{"formula": "CrCoPd2", "sg": "P4/mmm", "xc": "MS-PBEl", "net magnetization [Bohr magnetons per atom]": 1.32}
{"formula": "CoNiCuSn2", "sg": "P3m1", "xc": "r²SCAN", "density [g/cm³]": 8.942, "mean NN distance [Å]": 2.510, "cell length a [Å]": 4.176, "unit-cell parameter c [Å]": 5.148, "average distance from the Sn site to its first coordination shell [Å]": 2.620}
{"formula": "C15 TaV2", "sg": "Fd-3m", "xc": "r²SCAN", "cell length a [Å]": 7.101, "density [g/cm³]": 10.49, "mean NN distance [Å]": 2.655, "mean interatomic distance between vanadium and its 6 nearest neighbouring atoms [Å]": 2.510, "experimental value": "a = 7.16 Å (diffraction)"}
{"formula": "Zn2InPN4", "sg": "Pmn2_1", "xc": "r²SCAN", "electron effective mass m* [m₀]": 0.26}
{"formula": "In4GaP5", "sg": "I-4", "xc": "BLYP", "remark": "doubtful: it includes the strain energy of another functional's geometry", "formation energy from the elements [eV per atom]": -0.29}
{"formula": "AlB3PAs3", "sg": "Pm", "xc": "GFN1-xTB (tight binding)", "mean atomic volume [Å^3/atom]": 14.9}
{"formula": "cobalt(II) oxide", "sg": "P4_2/mmc", "case": "in the CrO lattice", "xc": "PBEsol+SOC", "mean density of states in a window of roughly ±0.2 eV centred on E_F [states/eV per atom]": 1.452, "largest local magnetic moment (spin contribution) [μ_B]": 1.037, "magnitude of the largest atomic orbital magnetic moment [μ_B]": 0.120, "experimental value": "unstrained CoO (NaCl type, Fm-3m): ordered moment 3.8 μB (for Co, extrapolated to 0 K)"}
{"formula": "L12 Fe3Ga", "case": "+1% isotropic strain within the (001) plane", "xc": "LAK", "mean atomic volume [Å^3/atom]": 13.0, "experimental value": "unstrained Fe3Ga (Pm-3m): volume 12.45 Å³/atom (diffraction)"}
{"formula": "Nb4TaMo", "sg": "P-3m1", "xc": "HSE06", "bulk elastic modulus [GPa]": 196}
{"formula": "Zn2OS", "sg": "Cm", "xc": "LDA", "remark": "doubtful: it includes the strain energy of another functional's geometry", "formation energy from the elements [eV per atom]": -1.23}
{"formula": "BaSrTe2", "sg": "R-3m", "case": "+3% uniaxial strain along [11-20]", "xc": "optB86b-vdW", "lowest Γ-point phonon frequency excluding acoustic modes (imaginary reported as negative) [cm-1]": 78.12}
{"formula": "yttrium scandate", "sg": "R32", "xc": "PBEsol", "calculated E_g [eV]": 4.38, "experimental value": "YScO3 (phase not stated): band gap 5.8 eV (film, co-sputtered on Ge)"}